Computed values

## Hf2Ge(101) slab (No. 140), 6.1 Å film
SevenNet-0 (machine-learned potential) results
γ_surf: 1.8 J/m²

## Pt2AuAg8(100) slab (No. 12), 7.0 Å film
HSE06 results
remark: doubtful: it includes the strain energy of another functional's geometry
γ_surf: 1.4 J/m²

## Hf2ZrIrAu2Al3 (Amm2), Nb substituting for Zr, 1 in 4
LDA results
remark: doubtful: it includes the strain energy of another functional's geometry
ΔE_sub: 1.2 eV

## 1T-PtS2, Fe on the Pt site, 16.7% Fe
rVV10 results
remark: doubtful: the moment doesn't fit the electron count, so bands are partly filled on this k-mesh
total magnetic moment per cell: 1.312 μB
highest spin magnetic moment among all atomic sites: 1.307 μB

## MnRh2Ga (Fm-3m), (110) surface, 10.6 Å film
r²SCAN results
magnetic moment: 1.2 μ_B/atom

## SrMgPtGa2 (No. 44)
r²SCAN results
length of lattice vector a: 4.372 Å
b: 4.400 Å
unit cell dimension c: 11.10 Å
density: 6.941 g/cm³
mean nearest-neighbour (NN) spacing: 2.705 Å
closest atom–atom distance: 2.488 Å

## Zr(110) slab (No. 225), 14.2 Å film
GGA-PBEsol results
workfunction: 3.3 eV
experiment: Zr (P63/mmc): work function = 4.05 eV (thermionic)

## LaCoN3 (C2/m), (010) surface, 4.0 Å film
HSE06 results
calculated direct band gap: 1.614 eV

## Sc4InBiN2 (P-6m2), (11-20) surface, 8.2 Å film
GGA-PBEsol results
γ_surf: 1.4 J/m²

## orthorhombic ZnSiN2 (No. 33), Pt on the Zn site, 1 in 8
TASK results
total magnetic moment per cell: 1.998 μB
highest spin magnetic moment among all atomic sites: 1.153 μB

## Hf2W4Mo2Si15As (No. 38)
r2SCAN-L results
near-Fermi-level density of states (DOS, window half-width ≈ 0.4 eV): 0.275 states/eV per atom

## InGaAsSb (P3m1), Pb substituting for In, 1 in 9
r²SCAN results
length of lattice vector a: 4.334 Å
unit cell dimension c: 7.138 Å
average distance from the impurity site to the 4 nearest atoms: 2.839 Å
volume change per atom: 1.221 %

## PdPt3Ge2 (Pmc21), (010) surface, 15.2 Å film
r²SCAN results
mean nearest-neighbour (NN) spacing: 2.462 Å
film thickness measured between the outermost atomic centers: 13.29 Å
closest atom–atom distance: 2.395 Å

## Ag7Al3(110) slab (No. 25), 9.4 Å film
vdW-DF3-opt2 results
workfunction: 4.7 eV

## In6P2As3Sb (No. 10), neutral Sb-on-P antisite defect, 24-atom cell
r²SCAN results
average outward relaxation of the first-neighbor shell around the defect: 0.182 Å
maximum change in position of a host atom: 0.217 Å

## tetragonal YNbO4
r²SCAN results
V/N: 12 Å3/atom
experiment: YNbO4 (C2/c): volume = 12.36 Å³/atom (diffraction)

## Ba4SiCl4 (No. 12), La on the Ba site (next to 4 Cl and 2 Si), 1 in 12
r²SCAN results
length of lattice vector a: 15.21 Å
b: 4.667 Å
unit cell dimension c: 11.67 Å
average distance from the impurity site to the 6 nearest atoms: 3.152 Å
volume change per atom: -3.799 %

## RuPt5Pd4(110) slab (No. 123), 5.8 Å film
HSE06 results
calculated band-gap energy: 0.0 eV

## ScAg2CoF7 (No. 74)
r2SCAN+rVV10 results
remark: not the ground state; doubtful: the run may have ended in a false, metastable or unconverged electronic or spin state
highest spin magnetic moment among all atomic sites: 2.654 μB

## ZrS2Br2 (P-1)
HISS results
calculated band-gap energy: 2.7 eV

## Y3AgCu2(110) slab (No. 123), 9.8 Å film
GGA-PBEsol results
workfunction: 3.3 eV

## Cu4AlGa2BS8 (No. 5)
GGA-PBEsol results
remark: doubtful: it relaxed to a cell whose proportions differ from the given one's by over 8%
directional harmonic mean hole mass ⟨1/mh*⟩⁻¹: 0.731 mₑ
ΔE_mix vs. I-4 Cu2AlGaS4 and I-4 Cu2GaBS4: 17.32 meV atom⁻¹

## Au12AgIn3 (No. 38), neutral vacant Au site (site 2 of 6), 32-atom cell
GGA-PBEsol results
near-Fermi-level density of states (DOS, window half-width ≈ 0.4 eV): 0.311 states/eV per atom

## Ir4CuGa3 (No. 139), neutral vacant Cu site, 32-atom cell, from the pure elements
HSE06 results
remark: doubtful: it includes the strain energy of another functional's geometry
E_form: 1.1 eV

## NiAs-type TiSe(11-20) slab, 10.1 Å film
WC results
workfunction: 3.8 eV

## TiCr2 (Fd-3m), Co substituting for Ti, 1 in 8
r2SCAN+rVV10 results
ΔE_sub: 1.7 eV

## ZrCrGe(10-10) slab (No. 189), 5.8 Å film
r²SCAN results
calculated band-gap energy: 0.0 eV

## wolframite-type MgMoO4, Ga on the Mo site, 1 in 4
HSE06 results
ΔE_sub: 7.6 eV

## ordered Mg0.25Cd0.25Hg0.5S (No. 121)
GGA-PBEsol results
formation energy per atom: -0.6 eV/atom

## Ta6GeSe11 (No. 189), close pair
rVV10 results
near-Fermi-level density of states (DOS, window half-width ≈ 0.4 eV): 0.697 states/eV per atom
pair association energy (negative favors association): -0.425 eV

## Ba5SbP2 (No. 69), As on the P site, 1 in 8
r²SCAN results
near-Fermi-level density of states (DOS, window half-width ≈ 0.4 eV): 0.520 states/eV per atom

## Ca2PtO4 (No. 65), neutral vacant O site (5-fold site), 28-atom cell, from the pure elements
r²SCAN results
E_form: 3.8 eV